Calculated properties

With PBEsol, we obtain for ScInGaN<sub>3</sub> (P3m1) (at a pressure of 3 GPa) a V/N of 10.9 A^3/atom.

Calculations on ordered Hf<sub>0.5</sub>Zr<sub>0.5</sub>O<sub>2</sub> (P-4m2) (under +4.5% shear between [001] and [110]) with LDA yield a theoretical electronic band gap of 4.18 eV.

With PBEsol+D3, we obtain for PH<sub>2</sub>F<sub>3</sub> (Cmcm) (at a pressure of 1 GPa) a V/N of 9.9 A^3/atom.

With vdW-DF-cx, we obtain for CdZn<sub>2</sub>S<sub>3</sub> (I-4m2) (biaxial ε<sub>∥</sub> = +1.5%, (001) plane) a V/N of 21.9 A^3/atom.

With PBEsol, we obtain for VZrCN (R3m) an elastic modulus C<sub>13</sub> of 171.2 GPa, an elastic modulus C<sub>33</sub> of 503.8 GPa, an elastic modulus C<sub>44</sub> of 202.2 GPa, a Poisson's ratio (Voigt–Reuss–Hill average) of 0.231, a longitudinal wave velocity of the polycrystalline aggregate of 8.803 km s⁻¹ and a polycrystalline transverse sound velocity of 5.207 km s⁻¹.

With vdW-DF-cx, we obtain for NiCu<sub>3</sub>Al<sub>2</sub> (P-3m1) a lowest q = 0 optical phonon frequency ν<sub>opt</sub> (minus sign if imaginary) of 67.02 cm^-1.

Calculations on LuNbS4 (C2/c, No. 15) with rVV10 yield a theoretical direct band gap of 0.473 eV.

With HSE06, we obtain for ordered Sr<sub>0.5</sub>Ca<sub>0.5</sub>S<sub>0.5</sub>Se<sub>0.5</sub> (R3m) a theoretical direct band gap of 3.891 eV.

Calculations on K4Na2Li2Te3Se (Fmm2) with PBEsol yield a V/N of 30.5 A^3/atom.

With r2SCAN+SOC, we obtain for Mg<sub>2</sub>Sc<sub>2</sub>Ir<sub>4</sub>B (I4/mmm) a density of electronic states g(E) within roughly 0.2 eV on either side of the Fermi level of 0.251 states/eV per atom.

Calculations on Ga5P3Sb2 (R3m) with optB86b-vdW (remark: doubtful: it includes the strain energy of another functional's geometry) yield a formation enthalpy of -0.22 eV atom⁻¹.

Calculations on Pb<sub>2</sub>HgSn<sub>3</sub>Se<sub>6</sub> (C2/m) (ε_[010] = -3%, uniaxial) with HSE06 yield a theoretical direct band gap of 0.720 eV.

With r2SCAN+rVV10, we obtain for Ti<sub>2</sub>Al<sub>5</sub> (C2/m) a V/N of 15.8 A^3/atom.

With PBEsol, we obtain for ordered Mg<sub>0.5</sub>Zn<sub>0.5</sub>BeS<sub>2</sub> (P-42m) an average ε<sub>∞</sub> of 5.270, a polarization-averaged long-wavelength refractive index of 2.296 and a linear birefringence (e-ray index minus o-ray index) of 0.028.

With LDA, we obtain for ordered HgBr<sub>0.5</sub>I<sub>0.5</sub> (P4<sub>2</sub>cm) a density of electronic states g(E) within roughly 0.2 eV on either side of the Fermi level of 0.979 states/eV per atom.

With PBEsol, we obtain for ordered Mg<sub>0.4</sub>Cd<sub>0.6</sub>S<sub>0.8</sub>Se<sub>0.2</sub> (Imm2) ((001)-plane biaxial strain: +1.5%, cell clamped out of plane) (remark: without LO-TO splitting) an ω<sub>max</sub>(Γ) of 350 cm^-1.

With r2SCAN, we obtain for BaSr<sub>2</sub>Zn<sub>3</sub>O<sub>6</sub> (C2) (at a pressure of 3 GPa) a lowest q = 0 optical phonon frequency ν<sub>opt</sub> (minus sign if imaginary) of 54.35 cm^-1, an average ε<sub>∞</sub> of 3.733 and a polarization-averaged long-wavelength refractive index of 1.932.

With HSE06, we obtain for LaSn (P21/m) a density of electronic states g(E) within roughly 0.4 eV on either side of the Fermi level of 0.585 states/eV per atom.

Calculations on MoO<sub>3</sub> (P6<sub>3</sub>) (biaxial ε<sub>∥</sub> = -2.4%, (10-10) plane) with B1WC yield a theoretical direct band gap of 3.713 eV. Experiment gives MoO3 (orthorhombic alpha-MoO3, Pnma) a smallest direct gap of 3.2 eV (nanostructure, diffuse reflectance spectroscopy).

With HSE06, we obtain for GaNbO<sub>4</sub> (F-43m) (lattice parameters set to AlNbO<sub>4</sub> values) a theoretical electronic band gap of 6.70 eV.

Calculations on CsLaHgBr<sub>6</sub> (P312) (at a pressure of 1 GPa) with LDA yield a V/N of 35.9 A^3/atom.

With r2SCAN+D4, we obtain for SrCa2TeO6 (R-3) a theoretical electronic band gap of 4.17 eV.

With r2SCAN, we obtain for ScLaPt2Al2 (P-3m1) a lowest q = 0 optical phonon frequency ν<sub>opt</sub> (minus sign if imaginary) of 66.25 cm^-1.

Calculations on MgMnTeO<sub>6</sub> (P312) with LDA+U (remark: not the ground state) yield a lowest q = 0 optical phonon frequency ν<sub>opt</sub> (minus sign if imaginary) of 177.9 cm^-1.

With LDA, we obtain for Ti<sub>3</sub>Mo<sub>2</sub>Cu (P4/mmm) a density of electronic states g(E) within roughly 0.2 eV on either side of the Fermi level of 1.065 states/eV per atom.

Calculations on Ta2Ru3In (P4/mmm) with HSE06 (remark: without LO-TO splitting) yield an ω<sub>max</sub>(Γ) of 219 cm^-1.

With PBEsol, we obtain for Na<sub>3</sub>InI<sub>3</sub>Cl<sub>3</sub> (P1) a formation enthalpy of -1.33 eV atom⁻¹.

With AM05, we obtain for ZnPtAs (F-43m) a lowest q = 0 optical phonon frequency ν<sub>opt</sub> (minus sign if imaginary) of 136.7 cm^-1.

With PET-OMAD-S (machine-learned potential), we obtain for CsCl-type CdO a V/N of 12.0 A^3/atom. Experimentally, CdO (Fm-3m) has a volume of 12.95 Å³/atom (diffraction).

With r2SCAN+D3(BJ), we obtain for BSF (R3m) a volumetric mass density of 2.535 g/cc, an average nearest-neighbor distance of 1.553 Å, an a of 3.066 Å and an average S-site bond length (3 nearest neighbors) of 1.956 Å.

With PBEsol, we obtain for KBeSb (P-6m2) (remark: doubtful) an ε(0) of 10.5.

Calculations on Y3Pd2Al (P4/mmm) with r2SCAN yield a formation enthalpy of -0.76 eV atom⁻¹.